tetragonal ScRhPt2 intermetallic [P4/mmm] by r2SCAN => mean atomic volume 15 Å3/atom
trigonal CsNa2Bi intermetallic [P-3m1] by r2SCAN+rVV10 => mean atomic volume 38 Å3/atom
rhombohedral PrMn7O12 by r2SCAN+U => mean atomic volume 10 Å3/atom
C10H7O5W [P-1] by r2SCAN+rVV10 => mean atomic volume 10 Å3/atom; vs experiment: volume 11.00 Å³/atom (293 K, diffraction)
monoclinic calcium tin selenide CaSn3Se4 [Pm] by r2SCAN+rVV10 => mean atomic volume 27 Å3/atom
tetragonal terbium osmium silicide Tb2Os3Si5 [P4/mnc] by r2SCAN => mean atomic volume 16 Å3/atom
monoclinic magnesium gallium arsenide MgGa2As2 [P2/m] by r2SCAN => mean atomic volume 21 Å3/atom
monoclinic In4Sn3 intermetallic [P21/m] by r2SCAN => mean atomic volume 27 Å3/atom